First-principles data

Formula	Space group	Case	Functional	Theoretical E_gap [eV]	lab value
ScVB2	P21/m, monoclinic	-	PBE	0.00	-
WSSe	R3m, rhombohedral	freestanding sheet, 3 layers	PBE+D3(BJ)	0.53	WSSe (R3m): optical gap = 1.84 eV (film, 1 layer, photoluminescence band centre)